Ge2TeS2 [No. 9]
functional: HSE06
calculated width of the largest electronic gap close to EF: 2.163 eV
calculated gap between the highest occupied and lowest unoccupied levels: 2.163 eV

AgAlS2 (silver aluminum sulfide) [No. 166]
functional: revM06
calculated width of the largest electronic gap close to EF: 4.161 eV
calculated gap between the highest occupied and lowest unoccupied levels: 4.161 eV
experiment: AgAlS2 (I-42d): band gap = 3.13 eV (single crystal, room-temperature gap)

KH [Fm-3m]
functional: HSE06@PBE
calculated width of the largest electronic gap close to EF: 4.490 eV
calculated gap between the highest occupied and lowest unoccupied levels: 4.490 eV

SrSeO3 (strontium selenite) [No. 62], S_Se, 1 out of 8
functional: DSH
calculated width of the largest electronic gap close to EF: 6.726 eV
calculated gap between the highest occupied and lowest unoccupied levels: 6.726 eV

Ca3V2O8 (calcium orthovanadate) [No. 12]
functional: HSE06
calculated width of the largest electronic gap close to EF: 5.165 eV
calculated gap between the highest occupied and lowest unoccupied levels: 5.165 eV
experiment: Ca3V2O8 (R3c): optical gap = 3.5 eV (fundamental absorption boundary, optical absorption)

K2NaRhH6 [P-3m1]
functional: GW (G0W0 from r2SCAN)
calculated width of the largest electronic gap close to EF: 4.836 eV
calculated gap between the highest occupied and lowest unoccupied levels: 4.836 eV

K2NiF4-type Ca2SiO4 [I4/mmm], V substituting for Ca, 1 in 10
functional: HSE06
calculated width of the largest electronic gap close to EF: 4.255 eV
calculated gap between the highest occupied and lowest unoccupied levels: 4.255 eV
net spin magnetic moment per cell: 3 μ_B
max. atomic spin moment ms: 2.685 μ_B

Zn3InAlSe6 [R3], neutral Se vacancy (next to 1 Al, 1 In and 1 Zn), 33-atom cell
functional: r2SCAN
calculated width of the largest electronic gap close to EF: 1.821 eV
calculated gap between the highest occupied and lowest unoccupied levels: 1.821 eV

Y2MnSe4 [No. 141], In_Mn, 1 out of 4
functional: HISS
remark: doubtful: the moment doesn't fit the electron count, so bands are partly filled on this k-mesh
calculated width of the largest electronic gap close to EF: 1.278 eV
calculated gap between the highest occupied and lowest unoccupied levels: 0.000 eV
net spin magnetic moment per cell: 14.5 μ_B
max. atomic spin moment ms: 4.632 μ_B

BaP10 [No. 36]
functional: r2SCAN0
calculated width of the largest electronic gap close to EF: 2.766 eV
calculated gap between the highest occupied and lowest unoccupied levels: 2.766 eV

KAgF4 (potassium tetrafluoroargentate(III)) [No. 140]
functional: TM
calculated width of the largest electronic gap close to EF: 3.652 eV
calculated gap between the highest occupied and lowest unoccupied levels: 2.069 eV

YVO4 [I41/amd]
functional: GW (G0W0 from r2SCAN)
calculated width of the largest electronic gap close to EF: 5.331 eV
calculated gap between the highest occupied and lowest unoccupied levels: 5.331 eV
experiment: optical gap = 4.0 eV (absorption edge, approximate)